DFT results

Task: estimate the PET-OMat-S (machine-learned potential) result for ZrGeCl₆ (P3̄1m, trigonal) (remark: doubtful: it includes the strain energy of another functional's geometry).
Answer: formation energy -1.59 eV per atom

Q: What does DFT (PBEsol) give for Sc₂AlInN₄ (Imma, orthorhombic) (62% unlike-species pairs, Imma ordering)?
A: The formation energy is -1.22 eV per atom.

Task: estimate the rSCAN result for NbNO (C2/m, monoclinic) (remark: doubtful: it includes the strain energy of another functional's geometry).
Answer: formation energy -2.00 eV per atom

Q: What does DFT-LDA give for gamma-Si3N4 (Fd-3m)?
A: The formation energy is -1.42 eV per atom.
Experimentally, it has a formation enthalpy of -776 kJ/mol, or -1.149 eV/atom (powder, oxide melt drop solution calorimetry).

Task: estimate the PET-OMat-S (machine-learned potential) result for B20 RuGe (P213).
Answer: formation energy -0.25 eV per atom

Q: What does MACE-MPA-0+D3(BJ) (machine-learned potential) give for In₂Si₂O₇ (indium disilicate) (C2/m, monoclinic)?
A: The formation energy is -2.48 eV per atom.

Task: estimate the PBE+D3(BJ) result for HgZnTe₂ (P4̄m2, tetragonal).
Answer: formation energy -0.23 eV per atom

Q: What does WC give for WMo₃Ni₄ (P6̄m2, hexagonal) (remark: doubtful: it includes the strain energy of another functional's geometry)?
A: The formation energy is 0.15 eV per atom.

Q: What does RPBE give for GaAl11 (Amm2)?
A: The formation energy is 0.01 eV per atom.

Q: What does DFT (PBEsol) give for Sr4Bi2O (I4/mmm) (remark: doubtful: it includes the strain energy of another functional's geometry)?
A: The formation energy is -1.53 eV per atom.

Task: estimate the PBE+D3(BJ) result for TiSSe (P3m1, trigonal).
Answer: formation energy -1.27 eV per atom

Q: What does DFT-LDA give for Ba₂AgAuAs₂ (P6̄m2, hexagonal)?
A: The formation energy is -0.90 eV per atom.

Task: estimate the TPSS result for KFeHf₂O₆ (Amm2, orthorhombic) (remark: doubtful: it includes the strain energy of another functional's geometry).
Answer: formation energy -2.50 eV per atom

Q: What does PET-OMAD-S (machine-learned potential) give for ZnSnN₂ (zinc tin nitride) (R3m, rhombohedral)?
A: The formation energy is 0.02 eV per atom.

Task: estimate the r2SCAN meta-GGA result for ZrTi₄N₅ (Immm, orthorhombic).
Answer: formation energy -1.94 eV per atom

Task: estimate the DFT (PBE) result for orthorhombic CrVO4 (Cmcm).
Answer: formation energy -2.21 eV per atom